According to PET-OMat-S (machine-learned potential), AgAu2N (P4/mmm) has a volume of 20.3 Å³ per atom.

At the non-SCC DFTB (tight binding) level, SiO2 (Pna21, no. 33) (uniaxially strained by -1.5% along [001]) shows an E_strain of 0.780 meV/atom and a σ (uniaxial, tension positive) of -1.139 GPa.

At the GW (G0W0@PBE) level, Sc2GaAlO6 (P-6m2, no. 187) ((0001)-plane biaxial strain: -3.6%, cell clamped out of plane) shows a calculated smallest valence-to-conduction band gap at the same k-point of 5.872 eV.

At the LDA level, Cr3Co3Ir2 (P-6m2, no. 187) (+1.6% (0001) biaxial strain) shows a calculated E_gap of 0.00 eV.

According to PET-OMat-S (machine-learned potential), LiNbWO6 (R3, no. 146) has a volume of 12.2 Å³ per atom. Experimentally, LiNbWO6 (P-421m) has a volume of 11.29 Å³/atom (diffraction).

At the rev-vdW-DF2 level, WReSeTe3 (P3m1, no. 156) shows a formation energy of 0.02 eV atom⁻¹.

At the PBE level, W2MoGe3Si3 (Cm) shows a volume of 14.5 Å³ per atom.

According to PBEsol, ZrSiN2 (P4/mmm, no. 123) has a crystal density of 5.499 g/cm^3, an average nearest-neighbour interatomic distance of 2.223 Å, a length of lattice vector a of 3.144 Å, a unit-cell edge length c of 4.500 Å and a mean distance between the silicon site and the 6 closest atoms of 2.232 Å.